VTaC2 [P4/mmm], W substituting for V, 25% W
functional: r2SCAN
density of states within about 0.4 eV of the Fermi level: 0.470 states/eV per atom

hexagonal LaY [P6̄m2, hexagonal]
functional: SevenNet-l3i5 (machine-learned potential)
shear modulus (Hill average): 10.32 GPa
Young's modulus (Hill average): 27.97 GPa
elastic constant C11: 43.98 GPa
elastic constant C12: 21.67 GPa
elastic constant C13: 26.70 GPa
elastic constant C33: 54.92 GPa

InGaSe₂, isolated sheet, +2% in-plane biaxial strain
functional: HSE06@PBE
ionization energy: 6.2 eV

(010) orthorhombic Hf₄ZrC₂N₃ surface [Imm2, orthorhombic], slab thickness = 9.2 Å
functional: PBE
surface energy: 1.5 J/m2

rock-salt VC [Fm-3m], (001) surface, 6.2 Å film
functional: revPBE
work function: 3.9 eV
experiment: VC (Fm-3m): work function 3.85 eV (298 K)

ScAlN2 [R-3m]
functional: PBE
calculated smallest direct gap: 1.527 eV

In₆Te₅S, isolated sheet
functional: HSEsol
remark: doubtful
ionization energy: 6.1 eV

monoclinic Ge₅SiN₈ [Pm, monoclinic], neutral N monovacancy (site 6 of 8), 28-site supercell, all Δμ = 0 relative to the elemental phases
functional: LDA
remark: doubtful: it includes the strain energy of another functional's geometry
defect formation energy: 3.0 eV

Au5CuSn6 [P-3m1], (10-10) surface, 3.8 Å film
functional: optB88-vdW
remark: doubtful
density of states within about 0.2 eV of the Fermi level: 0.634 states/eV per atom

Bi2Sb2SeTe5, neutral Bi-on-Sb antisite in a sheet, 20-atom cell
functional: PBE0@PBE
calculated widest gap near the Fermi level: 1.652 eV
calculated gap between filled and empty levels: 1.652 eV

(0001) α-quartz silica surface, slab thickness = 12.7 Å
functional: SevenNet-0 (machine-learned potential)
surface energy: 2.2 J/m2
experiment: SiO2 (quartz, P3121): mean surface energy 0.78 J/m² (powder)

ZnO (zinc oxide), (101̄0) surface slab, ≈11-Å-thick layer
functional: PBE
ionization energy: 5.8 eV

rhombohedral Ba₅Al₉ [R3̄m, rhombohedral]
functional: PET-MAD-S 1.6 (machine-learned potential)
shear modulus (Hill average): 27.74 GPa
Young's modulus (Hill average): 67.02 GPa
elastic constant C11: 74.43 GPa
elastic constant C12: 17.91 GPa
elastic constant C13: 22.23 GPa
elastic constant C33: 70.65 GPa

Cs2PbGeI6 [P4/m]
functional: revPBE+D3(BJ)
volume: 45 Å³/atom

γ-iron orthosilicate [Fd3̄m, cubic]
functional: CHGNet 0.3.0 (machine-learned potential)
volume: 10 Å³/atom
experiment: volume 9.98 Å³/atom (293 K, diffraction)

monoclinic Al₂Ga₄P₃As₃ [Cm, monoclinic]
functional: SevenNet-0 (machine-learned potential)
shear modulus (Hill average): 30.96 GPa
Young's modulus (Hill average): 81.13 GPa
highest zone-centre vibration of the computed cell: 381.3 cm⁻¹
energy of mixing from Ga2PAs and Al2PAs in the P3m1 structure: -6.454 meV/atom
Poisson's ratio (Hill average): 0.310
Vickers hardness (empirical estimate): 4.675 GPa

(0001) t-tellurium surface, slab thickness = 11.9 Å
functional: LAK
calculated smallest direct gap: 0.567 eV
experiment: bulk Te (P3121): band gap 0.33 eV

(110) tetragonal Pb₂SeTe surface [P4mm, tetragonal], slab thickness = 6.3 Å
functional: r2SCAN
mean distance to the nearest neighbour: 2.885 Å
distance between the film's outermost nuclei: 3.370 Å
shortest distance between two atoms: 2.781 Å

(101̄1) rhombohedral As₃P surface [R3̄m, rhombohedral], slab thickness = 21.7 Å
functional: LDA
work function: 4.6 eV

rhombohedral Sc₃In₂N₅ [R3̄m, rhombohedral], neutral Sc monovacancy (site 1 of 2), 30-site supercell, all Δμ = 0 relative to the elemental phases
functional: PBEsol
defect formation energy: 9.1 eV

hexagonal MnNbC₂ [P6₃/mmc, hexagonal]
functional: PBEsol
density of states within about 0.2 eV of the Fermi level: 0.416 states/eV per atom
shear modulus (Hill average): 170.7 GPa
Young's modulus (Hill average): 436.0 GPa
elastic constant C11: 453.0 GPa
elastic constant C12: 230.2 GPa
elastic constant C13: 223.4 GPa

(110) cubic ScGa surface [Pm3̄m, cubic], slab thickness = 4.7 Å
functional: r2SCAN
density of states within about 0.2 eV of the Fermi level: 0.969 states/eV per atom

orthorhombic AlNbO₄ (aluminum niobate) [Cmmm, orthorhombic]
functional: MACE-MPA-0 (machine-learned potential)
volume: 11 Å³/atom

AlIn3 [Pm-3m]
functional: PBEsol
volume: 23 Å³/atom